| formula | symmetry | system | functional | remark | result | expt. |
|---|---|---|---|---|---|---|
| Mn2GeO2 | - | sheet | PBEsol | - | mean distance to the nearest neighbour 1.889 Å; height between the outermost atoms 4.306 Å; lattice constant a 3.402 Å; mean distance from the Mn site to its 2 nearest neighbours 1.759 Å | - |
| W3ReS4Se4 | P3m1 | at 4 GPa | PBE+D3(BJ) | - | lattice constant a 3.162 Å; lattice constant c 24.05 Å; density 9.427 g/cm³; mean distance to the nearest neighbour 2.444 Å | - |
| SrMgPt6O8 | Pm-3, no. 200 | - | LDA | - | calculated band gap 0.00 eV | - |
| Rb6Fe2O5 | Cm, no. 8 | - | PBE+U | - | net magnetic moment 0.00 μB per atom | - |
| Hf3C2N | C2/m | +2.25% biaxial strain in the (010) plane | PBE | - | density of states within about 0.4 eV of the Fermi level 0.201 states/eV per atom | - |
| AlB2-type NbB2 | P6/mmm | - | PET-OMAD-S (machine-learned potential) | - | formation energy -0.78 eV per atom | formation enthalpy -247 kJ/mol, or -0.854 eV/atom (298 K, oxygen bomb calorimetry) |
| MgZnO2 | P-4m2 | +4.5% shear strain between [100] and [001] | GW (G₀W₀@PBE) | - | calculated smallest direct gap 3.515 eV | MgZnO2 (alloy, P63mc): band gap 4.5 eV (film) |
| LuAl3O6 | R3 | +2.25% biaxial strain in the (11-20) plane | HSE06@PBE | - | calculated band gap 6.46 eV | - |
| MoV | Cmmm, no. 65 | - | MACE-MPA-0 (machine-learned potential) | - | volume 14.7 Å³ per atom | - |
| SnSeTe | - | sheet, on the lattice of WSeTe | PBEsol | - | work function 5.12 eV | - |
| VReSe4 | P-6m2, no. 187 | - | rev-vdW-DF2 | - | lattice constant a 3.337 Å; lattice constant c 12.35 Å; density 7.713 g/cm³; mean distance to the nearest neighbour 2.508 Å; shortest distance from V to its first shell of neighbours 2.489 Å; longest distance from V to its first shell of neighbours 2.489 Å | - |
| ordered In0.5Ga0.25Al0.25N | P3m1, no. 156 | +1% biaxial strain in the (0001) plane | PBEsol | - | lattice constant a 3.368 Å; lattice constant c 10.86 Å; density 5.953 g/cm³; mean distance to the nearest neighbour 1.998 Å; shortest distance from In to its first shell of neighbours 2.105 Å; longest distance from In to its first shell of neighbours 2.179 Å | - |
| InCuO | P-42m, no. 111 | - | r2SCAN | doubtful: it includes the strain energy of another functional's geometry | formation energy -0.45 eV per atom | - |
| Cs2AgInI6 | P4/mmm, no. 123 | - | PET-OMAD-S (machine-learned potential) | - | bulk modulus 20 GPa | - |
| 2H-CuInO2 | P63/mmc | - | GW (G₀W₀@PBE) | - | calculated band gap 1.51 eV | - |
| PbCd2Te3 | P3m1 | - | PET-OMat-S (machine-learned potential) | - | formation energy -0.37 eV per atom | - |
| Bi4SeS | P-3m1 | - | vdW-DF | - | density of states within about 0.4 eV of the Fermi level 0.501 states/eV per atom | - |
| HfTaCrN3 | Imm2, no. 44 | - | PBEsol | - | formation energy -1.21 eV per atom | - |
| Pb2TiSiO6 | P4/mmm | - | PBEsol | - | transverse speed of sound in a polycrystal 3.578 km/s; elastic Debye temperature 529.7 K | - |
| ordered SrHf0.5Ti0.5O3 | Amm2, no. 38 | - | PBEsol | doubtful | mean electron effective mass 2.14 electron masses | - |
| cubic strontium stannate | - | -2% uniaxial strain along [111] | PET-OMat-S+D3(BJ) (machine-learned potential) | - | energy relative to the unstrained cell 3.680 meV/atom; uniaxial stress, positive in tension -4.346 GPa | - |
| Hf3ZrO8 | Amm2 | +1.5% biaxial strain in the (010) plane, other dimensions held | PBEsol | doubtful | energy relative to the unstrained cell 5.698 meV/atom | - |
| orthorhombic lanthanum indate | - | - | PBE | - | volume 14.5 Å³ per atom | volume 13.97 Å³/atom (295 K, diffraction) |
| MgB2Cl8 | P-3m1, no. 164 | - | PBEsol+D3(BJ) | - | mean electronic relative permittivity 2.898; long-wavelength refractive index (mean over directions) 1.702; birefringence (extraordinary less ordinary index) -0.047 | - |
| ordered Si0.5Ge0.5 | R3m, no. 160 | -0.5% biaxial strain in the (0001) plane | PBE | - | energy relative to the unstrained cell 0.647 meV/atom; mean in-plane stress, positive in tension -0.920 GPa | - |
| Na2CoNiO4 | Pc, no. 7 | - | PBE+U | - | formation energy -1.39 eV per atom | - |
| Cu (copper) | - | - | PBEsol | - | density of states within about 0.2 eV of the Fermi level 0.296 states/eV per atom; mean Fermi velocity 10.98 10⁵ m/s; melting point 1433 K | melting point 1083 °C (ccp) |
| Ru3Rh | P-6m2 | -1.5% biaxial strain in the (0001) plane | PBEsol | - | volume 13.0 Å³ per atom | - |
| AlN (aluminum nitride) | - | on the lattice of GaN | LDA | without LO-TO splitting | highest zone-center phonon frequency 669 cm⁻¹ | AlN (F-43m): highest zone-centre phonon 646 cm⁻¹ (film, infrared spectroscopic ellipsometry) |
| Rb3Ni2F7 | I4/mmm, no. 139 | - | PBE+U | - | largest spin moment on one atom 1.830 μB | - |
| GaB5N4P2 | Amm2 | - | PBE+D3(BJ) | - | volume 12.0 Å³ per atom | - |
| Ba2ScNbO6 | P4/mmm, no. 123 | +3% uniaxial strain along [110], other dimensions held | r2SCAN | doubtful | mean electron effective mass 0.49 electron masses | - |